DFT results

Measurements on CsCl (Fm-3m) find a volume of 43.24 Å³/atom (diffraction). With r²SCAN, we obtain for rock-salt CsCl a volume per atom of 43 Å³ per atom.

With r²SCAN, we obtain for MoTiSiGe (P-6m2, hexagonal) (superlattice, 2/2 stacking) a volume per atom of 15 Å³ per atom.

With SevenNet-0 (machine-learned potential), we obtain for WTiO4 (Cmmm, orthorhombic) (superlattice, 1/1 stacking) (remark: doubtful: it relaxed to a cell whose proportions differ from the given one's by over 8%) a volume per atom of 12 Å³ per atom.

Calculations on ZrHfCN (C2/m, monoclinic) (superlattice, 1/1 stacking) with PET-OMAD-S (machine-learned potential) yield a volume per atom of 12 Å³ per atom.